First-principles data

TaHf2C2 (space group R-3m), on the lattice of TaV2C2 / DFT (LDA) / theoretical Eg: 0.00 eV
Nb2Rh2AlSb (space group No. 122) / TPSSh / theoretical Eg: 0.71 eV
N (nitrogen) (space group No. 71), at p = 6 GPa / HSE06+D3 / theoretical Eg: 8.40 eV [expt.: N2 (Pa-3): optical gap 8.5 eV (film, 6 K, VUV absorption)]
Ba4Bi2S (space group No. 139) / hybrid DFT (HSE06) / theoretical Eg: 0.97 eV
Na3NO3Se (space group No. 161) / vdW-DF-cx / theoretical Eg: 2.58 eV
AlB3As4 (space group No. 160) / HSE12 / theoretical Eg: 0.91 eV
AuGaSe2 (space group No. 12), at the lattice parameters of AuAlSe2 / DFT (LDA) / theoretical Eg: 0.00 eV
tialite (aluminum titanate), +1% axial strain in the [001] direction / DFT-PBEsol / theoretical Eg: 3.02 eV
AgNaIn2Te4 (space group I-42m) / GW (G0W0@r²SCAN) / theoretical Eg: 1.21 eV
Li2HPS4 (space group P1), -3% uniaxial strain along [100] / TASK / theoretical Eg: 3.58 eV
C15H26O3S (space group No. 1), at p = 1 GPa / GW (G0W0@HSE06) (remark: doubtful: the cell may not be fully relaxed) / theoretical Eg: 7.39 eV
monoclinic hafnium oxide (space group No. 14), strained +4.5% in shear between [010] and [001] / rSCAN / theoretical Eg: 4.65 eV [expt.: unstrained HfO2 (P21/c): band gap 5.9 eV]